B2 ErAu by PBE+D3 => formation energy per atom -0.88 eV per atom
cubic ZnCr2Se4 [Fd-3m] by rev-vdW-DF2 => a-axis length 10.524 Å; vs lab value: a = 10.443 Å (cubic)
alpha-Ta5Si3 [I4/mcm] by rVV10 => formation energy per atom -0.53 eV per atom; vs lab value: formation enthalpy -334.9 kJ/mol
karrooite (MgTi2O5) [Cmcm] by PBE+D3 => G (polycrystalline average) 72.6 GPa, isotropic modulus of elasticity E 190 GPa, Poisson's ratio of a randomly oriented polycrystal 0.311, second-order elastic constant C11 315 GPa, second-order elastic constant C12 153 GPa, second-order elastic constant C13 106 GPa; vs lab value: Young's modulus 250 GPa (298 K)
rocksalt ThS by optB86b-vdW => a-axis length 5.696 Å; vs lab value: a = 5.68 Å (rock-salt)
cubic perovskite RbCaF3 by LDA => a-axis length 4.348 Å; vs lab value: a = 4.452 Å (cubic perovskite, X-ray powder diffraction)
tetragonal Pb2MnO4 [P-421c] by r²SCAN+rVV10 => a-axis length 12.768 Å, unit cell dimension c 5.103 Å; vs lab value: a = 12.773, c = 5.142 Å (diffraction)
AlB2-type ScB2 [P6/mmm] by GGA-PBE => K_0 192 GPa; vs lab value: bulk modulus 196 GPa (powder, high-pressure X-ray diffraction)
orthorhombic Rh2S3 [Pbcn] by PET-OMat (a learned potential that was trained on PBE), at its own relaxed structure and not DFT's => average volume per atom 15.9 Å³ per atom; vs lab value: volume 15.54 Å³/atom (diffraction)
alpha-CoI2 [P-3m1] by PBE+U (remark: in its own antiferromagnetic order) => net spin moment 0.00 μB per atom
Tl2Hg3Se4 [C2/c] by HSE06+D3 => computed smallest valence-to-conduction band separation at the same k-point 1.73 eV; vs lab value: optical gap 1.57 eV (at an unstated temperature)
neighborite (NaMgF3) by GGA-PBE => formation energy per atom -3.22 eV per atom; vs lab value: formation enthalpy -1702 kJ/mol (powder, 298 K, precipitation calorimetry)